Calculated properties

Experimentally, La4Ni3O8 (I4/mmm) at ambient pressure has a volume of 13.72 Å³/atom (diffraction). With PET-OMAD-S (machine-learned potential), we obtain for trilayer nickelate La438 (pressurized to 8 GPa) a volume of 12.6 Å³/atom. With GFN1-xTB (tight binding), we obtain for RhRu$_{7}$ (space group #187) a volume of 14.1 Å³/atom. Calculations on Au$_{2}$GaMn (space group #225) with AM05 yield a density of states within about 0.2 eV of the Fermi level of 0.425 states/eV per atom, a mean Fermi velocity of 7.678 10⁵ m/s, a spin polarisation near the Fermi level of -21.88 % and a largest spin moment on one atom of 3.863 μB. Calculations on CaGa$_{3}$Zn (space group #119) with hybrid DFT (HSE06) yield a bulk modulus of 59 GPa. With DFT (PBEsol), we obtain for NO$_{3}$Y$_{4}$ (space group #221) a lowest optical phonon at the zone centre (negative if imaginary) of 166.3 cm⁻¹. With MEAM (force field), we obtain for CSi$_{4}$ (space group #44) (biaxially strained by +4.5% in the (001) plane, cell otherwise fixed) an energy relative to the unstrained cell of 50.17 meV/atom and a mean in-plane stress, positive in tension of 10.21 GPa. With GW (G0W0@PBE), we obtain for AlGaN$_{3}$Sc (space group #156) ([0001], [11$\bar{2}$0] shear strain component = +1.8%) a calculated smallest direct gap of 3.236 eV. With hybrid DFT (HSE06), we obtain for Al$_{4}$Hf$_{2}$Y (space group #139) a density of states within about 0.2 eV of the Fermi level of 0.530 states/eV per atom.